| formula | space group | case | theory | remark | total magnetic moment per atom [μB per atom] | measured |
|---|---|---|---|---|---|---|
| TiMnCl6 | R-3 | - | HSE | - | 0.62 | - |
| ZrVS2Se2 | P-3m1 | - | r2SCAN+rVV10 | - | 0.18 | - |
| V2SnHf2Te10 | P-3m1 | - | r²SCAN | - | 0.19 | - |
| MnS6F2 | C2/m | ferromagnetic (010) planes stacked antiferromagnetically | HSE | - | 0.00 | - |
| NdLa3Te4Cl4 | Pmm2 | - | B3PW91 | - | 0.25 | - |
| HfTi2CrN4 | Cmmm | - | WC | - | 0.13 | - |
| MoGeO4 | P-421m | - | HSE | - | 0.33 | - |
| MnFe6 | C2/m | - | N12 | not the ground state | 0.53 | - |
| Co4IrRu | C2/m | - | HSE03 | doubtful: the cells may be in different spin or electronic states, so their differences needn't come from the stated change | 1.85 | - |
| D019 GaFe3 | P63/mmc | under biaxial strain of +1.5% in the (0001) plane | AM05 | - | 1.64 | - |
| IrZnF6 | R-3 | - | GGA-PBEsol | - | 0.12 | - |
| Ni | Fm-3m | -1.5% uniaxial strain along [111] | GGA-PBEsol | - | 0.59 | unstrained Ni (Fm-3m): saturation moment per atom = 0.62 μB (ground state) |
| Al2InVBa2S8 | P-42m | - | LDA | - | 0.14 | - |
| Ni7Al | I4/mmm | - | LDA | - | 0.31 | - |
| In3NiMn2 | P4/mmm | biaxially strained by +3% in the (110) plane, cell otherwise fixed | GGA-PBEsol | - | 1.07 | - |
| NiCoFe2 | P4/mmm | under biaxial strain of -4.5% in the (110) plane | GGA-PBEsol | - | 1.88 | - |
| MnBeTe2 | I-42d | - | WC | not the ground state | 1.25 | - |
| MnTiO4 | P21/c | - | optB88-vdW | - | 0.00 | - |
| CuErO3 | R-3c | - | WC | not the ground state | 0.59 | - |
| Al7CoNb2Ti2 | Imm2 | - | TASK | - | 0.12 | - |
| MnFe8Pd2Ni | Pmm2 | -1.2% uniaxial strain along [001] | HISS | - | 2.46 | - |
| TiNiO3 | Pnma | - | r²SCAN | - | 0.40 | TiNiO3 (R-3): saturation moment per atom = 0.446 μB (in a saturating field, 1.5 K, pulsed-field magnetisation) |
| MoBr4 | C2/m | [001] axis strained uniaxially by +1.6% | LDA | - | 0.04 | - |
| NdCuGa3 | I4mm | - | LDA+U | - | 0.61 | - |